{"formula": "RuMnCaSi2", "sg": "I-4m2", "case": "all spins aligned parallel", "xc": "DFT (PBEsol)", "length of lattice vector a [Å]": 3.973, "c-axis lattice parameter [Å]": 10.23, "crystal density [g/cm^3]": 5.187, "nearest-neighbor distance averaged over all atoms [Å]": 2.512}
{"formula": "C8H6S2", "sg": "P21/c", "xc": "r²SCAN+D3(BJ)", "length of lattice vector a [Å]": 8.311, "lattice parameter b [Å]": 5.798, "c-axis lattice parameter [Å]": 8.009, "crystal density [g/cm^3]": 1.509, "nearest-neighbor distance averaged over all atoms [Å]": 1.197, "conventional unit-cell parameter β [deg]": 108.5, "experiment": "a = 7.734, b = 5.729, c = 8.933 Å (single crystal, 133 K, single-crystal X-ray diffraction, on the paper's own axes)"}
{"formula": "HfCs2Cl4Br2", "sg": "C2/m", "xc": "HSE06 hybrid DFT", "length of lattice vector a [Å]": 13.05, "lattice parameter b [Å]": 7.516, "c-axis lattice parameter [Å]": 6.387, "crystal density [g/cm^3]": 3.955, "nearest-neighbor distance averaged over all atoms [Å]": 2.769, "conventional unit-cell parameter β [deg]": 89.13}
{"formula": "HfSi2C3", "sg": "P3m1", "case": "at 6 GPa", "xc": "r2SCAN meta-GGA", "length of lattice vector a [Å]": 3.185, "c-axis lattice parameter [Å]": 16.06, "crystal density [g/cm^3]": 6.371, "nearest-neighbor distance averaged over all atoms [Å]": 1.927, "average distance from the Hf site to its 4 nearest neighbors [Å]": 2.088}
{"formula": "WVSiC3", "sg": "P3m1", "xc": "r2SCAN meta-GGA", "length of lattice vector a [Å]": 3.109, "c-axis lattice parameter [Å]": 8.254, "crystal density [g/cm^3]": 7.185, "nearest-neighbor distance averaged over all atoms [Å]": 1.933}
{"formula": "W3Mo2N5", "sg": "Cm", "case": "-0.5% biaxial strain in the (001) plane", "xc": "r2SCAN meta-GGA", "length of lattice vector a [Å]": 12.45, "lattice parameter b [Å]": 2.851, "c-axis lattice parameter [Å]": 5.767, "crystal density [g/cm^3]": 13.30, "nearest-neighbor distance averaged over all atoms [Å]": 2.162, "shortest N–neighbor distance in the first coordination shell [Å]": 2.139}
{"formula": "PtTiGe2", "sg": "Pmc21", "case": "uniaxial [010] strain of +3%", "xc": "DFT (PBEsol)", "length of lattice vector a [Å]": 3.163, "lattice parameter b [Å]": 6.626, "c-axis lattice parameter [Å]": 6.184, "crystal density [g/cm^3]": 9.948, "nearest-neighbor distance averaged over all atoms [Å]": 2.556, "shortest Ge–neighbor distance in the first coordination shell [Å]": 2.510}
{"formula": "In2Pt5Sc", "sg": "I4/mmm", "case": "biaxially strained by +1.5% in the (001) plane", "xc": "r2SCAN meta-GGA", "length of lattice vector a [Å]": 4.200, "c-axis lattice parameter [Å]": 15.36, "crystal density [g/cm^3]": 15.32, "nearest-neighbor distance averaged over all atoms [Å]": 2.813, "shortest In–neighbor distance in the first coordination shell [Å]": 2.802, "longest In bond length in the first coordination shell [Å]": 2.973}
{"formula": "Ti6Al2O", "sg": "P-3m1", "case": "at 6 GPa", "xc": "r2SCAN meta-GGA", "length of lattice vector a [Å]": 5.706, "c-axis lattice parameter [Å]": 4.615, "crystal density [g/cm^3]": 4.558, "nearest-neighbor distance averaged over all atoms [Å]": 2.235, "shortest Ti–neighbor distance in the first coordination shell [Å]": 2.077, "longest Ti bond length in the first coordination shell [Å]": 2.077}
{"formula": "WRb2ClI2Br3", "sg": "Fmm2", "case": "uniaxial [100] strain of -0.5%", "xc": "r2SCAN meta-GGA", "length of lattice vector a [Å]": 10.98, "lattice parameter b [Å]": 10.95, "c-axis lattice parameter [Å]": 10.48, "crystal density [g/cm^3]": 4.662, "nearest-neighbor distance averaged over all atoms [Å]": 2.820, "shortest Rb–neighbor distance in the first coordination shell [Å]": 3.783}
{"formula": "Cu3Mg2SbO6", "sg": "R-3c", "case": "biaxially strained by -1.6% in the (10-10) plane", "xc": "r2SCAN meta-GGA", "length of lattice vector a [Å]": 5.370, "c-axis lattice parameter [Å]": 33.91, "crystal density [g/cm^3]": 5.457, "nearest-neighbor distance averaged over all atoms [Å]": 1.873, "shortest Cu–neighbor distance in the first coordination shell [Å]": 1.822, "longest Cu bond length in the first coordination shell [Å]": 1.823, "experiment": "unstrained Cu3Mg2SbO6 (R-3c): a = 5.344, c = 34.327 Å"}
{"formula": "Rb2NbBr2I4", "sg": "C2/m", "case": "+1.5% uniaxial strain along [100]", "xc": "r2SCAN meta-GGA", "length of lattice vector a [Å]": 10.58, "lattice parameter b [Å]": 11.74, "c-axis lattice parameter [Å]": 7.787, "crystal density [g/cm^3]": 4.350, "nearest-neighbor distance averaged over all atoms [Å]": 2.915, "shortest Nb–neighbor distance in the first coordination shell [Å]": 2.550}
{"formula": "MgCdZn2O4", "sg": "Cmmm", "xc": "r2SCAN meta-GGA", "length of lattice vector a [Å]": 6.229, "lattice parameter b [Å]": 8.750, "c-axis lattice parameter [Å]": 3.085, "crystal density [g/cm^3]": 6.548, "nearest-neighbor distance averaged over all atoms [Å]": 2.140}
{"formula": "Al4Ga3InN8", "sg": "P3m1", "case": "at 3 GPa", "xc": "HSE06 hybrid DFT", "length of lattice vector a [Å]": 3.164, "c-axis lattice parameter [Å]": 20.62, "crystal density [g/cm^3]": 5.052, "nearest-neighbor distance averaged over all atoms [Å]": 1.906, "shortest N–neighbor distance in the first coordination shell [Å]": 1.858, "longest N bond length in the first coordination shell [Å]": 2.046}
{"formula": "Sn2Si4C5Ge", "sg": "Pmm2", "case": "at 10 GPa", "xc": "r2SCAN meta-GGA", "length of lattice vector a [Å]": 3.251, "lattice parameter b [Å]": 10.11, "c-axis lattice parameter [Å]": 4.648, "crystal density [g/cm^3]": 5.245, "nearest-neighbor distance averaged over all atoms [Å]": 1.960, "shortest Ge–neighbor distance in the first coordination shell [Å]": 2.225}
{"formula": "In5Ag", "sg": "Cmmm", "case": "biaxially strained by -0.8% in the (100) plane", "xc": "r2SCAN meta-GGA", "length of lattice vector a [Å]": 4.593, "lattice parameter b [Å]": 13.95, "c-axis lattice parameter [Å]": 4.525, "crystal density [g/cm^3]": 7.812, "nearest-neighbor distance averaged over all atoms [Å]": 3.179, "shortest Ag–neighbor distance in the first coordination shell [Å]": 3.179}